hexagonal BaNiZn [No. 194] by r2SCAN meta-GGA → V/N 25 Å³ per atom
TiSn2 [I4/mcm] by r2SCAN meta-GGA → V/N 23 Å³ per atom
monoclinic Mg2Si2PSb3 [No. 5] by OFR2 → V/N 27 Å³ per atom
monoclinic PbHfO3 [No. 12] by HISS → V/N 15 Å³ per atom; vs measured: PbHfO3 (Pbam): volume = 14.12 Å³/atom (diffraction)
CsCaTlF4 [I4mm] by r2SCAN meta-GGA → V/N 20 Å³ per atom
WCo3Al2 [P4/mmm], -1.5% biaxial strain in the (001) plane by DFT (PBEsol) → V/N 12 Å³ per atom
L1₂-ordered Pd3Ag, -2.25% (001) biaxial strain by EAM (force field) → V/N 15 Å³ per atom
tetragonal CoNi2Ga3 [No. 123] by r2SCAN meta-GGA → V/N 12 Å³ per atom
orthorhombic MgGeZn2O4 [No. 25] by r²SCAN+rVV10 → V/N 13 Å³ per atom
orthorhombic NiAgIn [No. 74] by SevenNet-0 (machine-learned potential) → V/N 19 Å³ per atom
monoclinic NaLi3Be2S4 [No. 8] by PET-OMAD-S (machine-learned potential) → V/N 15 Å³ per atom
InGaBSb3 [Cc] by DFT-LDA → V/N 25 Å³ per atom
MoCo6Ga [P4/mmm] by r2SCAN meta-GGA → V/N 11 Å³ per atom
orthorhombic Mo4C3Si [No. 25] by SevenNet-l3i5 (machine-learned potential) → V/N 11 Å³ per atom
tetragonal BaMg2AgIn [No. 107] by r2SCAN meta-GGA → V/N 28 Å³ per atom
Cs2SrF4 [I4/mmm], at 1 GPa by PET-MAD-S 1.6 (machine-learned potential) → V/N 23 Å³ per atom
Ba2NaIn [Fm-3m] by r²SCAN+D4 → V/N 42 Å³ per atom
HfZrIr2As2 [P-4m2] by BEEF-vdW → V/N 19 Å³ per atom
BeHgS2 [Pmc21] by r2SCAN meta-GGA → V/N 19 Å³ per atom
orthorhombic RuNO2F6 [No. 65] by optPBE-vdW → V/N 13 Å³ per atom
monoclinic Lu3Cu2AgO6 [No. 12] by DFT (PBEsol) → V/N 15 Å³ per atom
trigonal Sc2O2Se [No. 164] by DFT (PBEsol) → V/N 14 Å³ per atom
tetragonal Cu2ZnSnS4 [No. 111] by HSE06 hybrid DFT → V/N 20 Å³ per atom; vs measured: Cu2ZnSnS4 (I-4): volume = 20.02 Å³/atom (293 K, diffraction)
orthorhombic ScLaSi2 [No. 38] by SCAN → V/N 22 Å³ per atom
In3PAsBi [Imm2] by PET-MAD-S 1.6 (machine-learned potential) → V/N 30 Å³ per atom
orthorhombic ScGaAl2N4 [No. 65], -1% (100) biaxial strain by mBEEF → V/N 9 Å³ per atom
WRu3Co2 [P-6m2] by AM05 → V/N 13 Å³ per atom
tetragonal Ga4NAs2Sb [No. 82] by DFT-LDA → V/N 20 Å³ per atom
rhombohedral Ti2CuAl3 [No. 166], +1.5% (11-20) biaxial strain by r²SCAN+D3(BJ) → V/N 15 Å³ per atom
C15 NbCr2 [Fd-3m], +2.4% uniaxial strain along [110] by r2SCAN meta-GGA → V/N 14 Å³ per atom; vs measured: unstrained NbCr2 (Fd-3m): volume = 14.13 Å³/atom (diffraction)
MgY2Cu [P4/mmm] by HISS → V/N 25 Å³ per atom
cubic NbCd3 [No. 221] by N12 → V/N 19 Å³ per atom; vs measured: volume = 18.72 Å³/atom (diffraction)